[r2SCAN+U] Ag₂MoO₅ in P1̄: volume per atom = 14.3 Å^3/atom
[r2SCAN+rVV10] 2H-NbSe₂: formation enthalpy = -1.01 eV per atom
[r2SCAN] NaPd₃AsP₅ in Cc: total magnetic moment per atom = 0.00 μ_B/atom
[HSE06] Li2ZnSnTe4 in I-4: theoretical smallest valence-to-conduction band separation at the same k-point = 2.01 eV
[r2SCAN] GdAl₂₃GeSi₅O₄₈ in Pm: compression modulus = 200 GPa
[r2SCAN] RhBi3 in Pnma: total magnetic moment per atom = 0.00 μ_B/atom
[r2SCAN] Ta7V3O20 in Cmmm, (112) surface (remark: may be polar): γ_surf = 1.55 J/m²
[r2SCAN] Sc₃ZrN in R3m (remark: the magnetic order is undecided): maximum local magnetic moment = 0.47 Bohr magnetons, saturation magnetization = 0.12 T, abs(P(EF)) = 11 %, energy gain of the FM state over the most stable alternative spin configuration = 3 meV per magnetic atom
[r2SCAN] NaNb₂O₄ in Pnnm: density = 5.10 g cm⁻³, E_compound − E_competing phases = 85 meV atom⁻¹, atomisation energy per atom = 6.17 eV per atom, DOS at the Fermi level = 0.45 per eV per atom
[r2SCAN] ThSi2-type YSi₂ in I4₁/amd: density = 4.18 g cm⁻³, E_compound − E_competing phases = 78 meV atom⁻¹, atomisation energy per atom = 5.05 eV per atom, DOS at the Fermi level = 0.42 per eV per atom; vs experimental value: density = 4.39 g/cm³ (tetragonal, theoretical density)
[DD-r2SCANH with spin-orbit coupling] HgAl₂O₄ in Fd3̄m: DD-r2SCANH minimum direct gap minus fundamental gap = 0.00 eV
[r2SCAN] Mg₂Ir₅ZnB₂ in P4/mbm: total magnetic moment per atom = 0.00 μ_B/atom
[r2SCAN] Ag₂HfTeO₆ in P3̄1c: volume per atom = 13.8 Å^3/atom
[r2SCAN] MgAl₂GeP₄ in Pmn2₁: compression modulus = 81 GPa
[r2SCAN] pyrite-type SiO₂(210) surface in Pa3̄: E_vac − E_VBM = 7.37 eV; vs experimental value: SiO2 (amorphous): ionisation energy = 9.4 eV
[r2SCAN+rVV10] SnSe in Cmcm: formation enthalpy = -0.44 eV per atom; vs experimental value: SnSe (Pnma): formation enthalpy = -88.7 kJ/mol (298.15 K)
[PBEsol] Sr₁₅Ti₁₆N₃₂ in P4mm: total magnetic moment per atom = 0.00 μ_B/atom
[optB86b-vdW] WMo₂Te₆ in Cmcm: total magnetic moment per atom = 0.00 μ_B/atom
[r2SCAN] KAgF₂ in R3̄m: total magnetic moment per atom = 0.00 μ_B/atom
[r2SCAN] ScMnCo₂ in Fm3̄m: elastic shear modulus = 72 GPa, Young's modulus = 186 GPa
[r2SCAN+rVV10] Cs₂HfSBr₄ in P4/mmm: formation enthalpy = -1.89 eV per atom
[r2SCAN] Pt10Ag7GaB2 in Cm: volume per atom = 15.2 Å^3/atom
[HSE06] MgMo₆Se₈ in P1̄: theoretical energy gap = 0.00 eV
[r2SCAN] CaTi4Sn3O12 in I4mm: formation enthalpy = -2.72 eV per atom
[HSE06] NaSrBO₃ in P2₁/c: theoretical energy gap = 5.68 eV
[r2SCAN] Tb₃InSe₆ in Pnnm: formation enthalpy = -1.81 eV per atom
[r2SCAN+rVV10] Sn₇Ge₂₄TcTe₃₂ in R3m: formation enthalpy = -0.06 eV per atom
[HSE06] BiCuOS in P4/nmm: theoretical energy gap = 1.48 eV; vs experimental value: band gap = 1.1 eV (tetragonal ZrCuSiAs type, powder, 300 K, UV-Vis diffuse reflectance)
[r2SCAN] La₃CSb(110) surface in P4/mbm: γ_surf = 0.62 J/m²
[r2SCAN] WMnIr₂ in P4/mmm: volume per atom = 14.3 Å^3/atom
[PBE0] Cs₉K₃B₂₄O₄₀Br₄ in R3m: theoretical SOC-corrected band gap = 6.95 eV, density = 3.62 g cm⁻³
[r2SCANh] Sr₂HgGe₃(PO₄)₆ in C2/m: volume per atom = 12.0 Å^3/atom